Simulation summary

Crystal; Symmetry; Case; Functional; Remark; Result; lab value
monoclinic Y₃Sc₃AsS₅; Cm, monoclinic; -; PET-MAD-S 1.6 (machine-learned potential); -; formation energy per atom -2.13 eV per atom; -
epsilon-indium(II) selenide; -; +2.4% uniaxial strain along [11-20]; GW (G₀W₀@HSE06); -; computed smallest direct gap 1.362 eV; unstrained InSe (P-6m2): band gap 1.31 eV (4 K, near-band-edge photoluminescence peak)
In3AlP2Sb2; Pm; -; vdW-DF; -; computed band gap Eg 0.00 eV; -
tetragonal ZnAu; P4/mmm, tetragonal; on the lattice of TaAu; DFT-LDA; -; "DOS near EF (about ±0.2 eV) 0.307 states/eV per atom; average band velocity magnitude at EF 11.38 10⁵ m/s"; -
monoclinic Ca₂Ti₂SnO₈; C2/m, monoclinic; +3% uniaxial strain along [001], other dimensions held; r2SCAN+D3(BJ)-ATM; doubtful; me* 2.20 m₀; -
As2Te5; C2/m; -; r2SCAN+D3(BJ); -; average volume per atom 31.5 Å^3/atom; -
cubic NbPt₂; Fd3̄m, cubic; -; vdW-DF; -; lowest zone-centre optic mode frequency (negative when imaginary) -72.72 cm-1; -
tetragonal U₂Ni₂In; P4/mbm, tetragonal; +2.4% biaxial strain in the (001) plane, other dimensions held; DFT (PBEsol); -; "DOS near EF (about ±0.2 eV) 2.620 states/eV per atom; spin polarisation of the electronic states near the Fermi level 68.55 %; largest atomic spin magnetic moment 1.144 μ_B"; -
tetragonal Y₂Ni₃MnGe₄; P4̄m2, tetragonal; -; DFT-LDA; -; total magnetic moment per atom 0.19 μB/atom; -
trigonal MoZrVS₆; P3m1, trigonal; -; DFT-LDA; -; total magnetic moment per atom 0.10 μB/atom; -
Ga4B4As6BiSb; Pm; -; r2SCAN meta-GGA; -; "crystallographic density Dx 5.824 g/cm³; average nearest-neighbor distance 2.215 Å; lattice parameter a 6.589 Å; unit cell dimension b 3.807 Å; cell length c 12.72 Å; β (conventional cell) 99.98 deg"; -
PbF4; C2/c; -; MGGAC; -; me* 0.49 m₀; -
tetragonal CaRhCoP₂; I4̄m2, tetragonal; at 16 GPa; DFT (PBEsol); -; "DOS near EF (about ±0.2 eV) 0.596 states/eV per atom; largest atomic spin magnetic moment 0.000 μ_B"; -
monoclinic Ni₇Ag₄; C2/m, monoclinic; -; DFT (PBEsol); -; total magnetic moment per atom 0.30 μB/atom; -
triclinic C₂₆H₁₆; P1̄, triclinic; at 0.5 GPa; rVV10; -; average volume per atom 8.6 Å^3/atom; C26H16 (P-1) at ambient pressure: volume 9.36 Å³/atom (123 K, diffraction)
trigonal Ca₂PdAu₃Cd₂; P3m1, trigonal; -; r2SCAN meta-GGA; -; "DOS near EF (about ±0.2 eV) 0.357 states/eV per atom; G_VRH 23.22 GPa; Young's modulus (Voigt–Reuss–Hill average) 63.23 GPa; second-order elastic constant C11 113.3 GPa; second-order elastic constant C12 74.98 GPa; second-order elastic constant C13 52.74 GPa"; -
trigonal HfNbS₃Te; P3m1, trigonal; -0.75% uniaxial strain along [1-100]; rev-vdW-DF2; doubtful; DOS near EF (about ±0.2 eV) 0.590 states/eV per atom; -
cubic TiIrCo₄; F4̄3m, cubic; +2.4% uniaxial strain along [001], other dimensions held; DFT (PBEsol); -; "DOS near EF (about ±0.2 eV) 1.241 states/eV per atom; spin polarisation of the electronic states near the Fermi level -61.16 %; largest atomic spin magnetic moment 1.492 μ_B; energy relative to the unstrained structure 6.881 meV per atom; σ (uniaxial, tension positive) 8.242 GPa"; -
Fe3Co3Ni; I4mm; +1.2% biaxial strain in the (110) plane; SevenNet-l3i5 (machine-learned potential); doubtful: it relaxed to a cell whose proportions differ from the given one's by over 8%; average volume per atom 11.5 Å^3/atom; -
tetragonal Cr₅B₃; I4/mcm, tetragonal; at 3 GPa; HSE06 hybrid DFT; -; average volume per atom 8.8 Å^3/atom; Cr5B3 (I4/mcm) at ambient pressure: volume 9.91 Å³/atom (diffraction)
Sn2Ge3Se2Te3; Imm2; -; HSE06 hybrid DFT; -; average volume per atom 27.9 Å^3/atom; -
K2SrZn2Se3S; P1; P1 order with 44% unlike pairs; HSE06 hybrid DFT; -; "crystallographic density Dx 3.687 g/cm³; average nearest-neighbor distance 2.690 Å; lattice parameter a 8.207 Å; unit cell dimension b 8.324 Å; cell length c 8.378 Å"; -
tetragonal Sn₄GeTe₅; I4/mmm, tetragonal; +3% uniaxial strain along [001]; MS0; -; average volume per atom 31.1 Å^3/atom; -
tetragonal CdZnGe₂As₄; I4̄, tetragonal; -0.8% uniaxial strain along [001]; DFT (PBEsol); -; "energy relative to the unstrained structure 0.274 meV per atom; σ (uniaxial, tension positive) -0.452 GPa"; -
tetragonal calcium titanium trioxide; I4/mcm, tetragonal; -1.5% uniaxial strain along [110]; r2SCAN meta-GGA; without LO-TO splitting; ω_max(Γ) 850 cm-1; -
PdCo2RhO6; R3; R3 order with 50% unlike pairs; r2SCAN meta-GGA; doubtful: it includes the strain energy of another functional's geometry; formation energy per atom -0.96 eV per atom; -
orthorhombic La₄NiO₈; Cmmm, orthorhombic; +0.5% uniaxial strain along [001]; HSEsol; -; computed smallest direct gap 2.065 eV; -
trigonal Sc₂CdGeO₅; P3m1, trigonal; -; r2SCAN+rVV10; -; "onset of the high-absorption region (α ≥ 10/μm) 2.523 eV; R at 589 nm 21.06 %; index of refraction at 589 nm 2.696; extinction coefficient at 589 nm 0.000; index of refraction at 193 nm 2.305; extinction coefficient at 193 nm 1.305"; -
VB3; R-3m; +1.6% uniaxial strain along [1-100]; PET-MAD-S 1.6 (machine-learned potential); -; average volume per atom 7.8 Å^3/atom; -
Ge2C3; R3m; at 2 GPa; MACE-MPA-0 (machine-learned potential); -; average volume per atom 11.1 Å^3/atom; -
orthorhombic TiRhPtCu; Pmmm, orthorhombic; -; PET-OMat-S (machine-learned potential); -; formation energy per atom -0.67 eV per atom; -
orthorhombic Zr₃Bi₂Sb; Cmcm, orthorhombic; -; DFT-LDA; doubtful: it includes the strain energy of another functional's geometry; formation energy per atom -0.58 eV per atom; -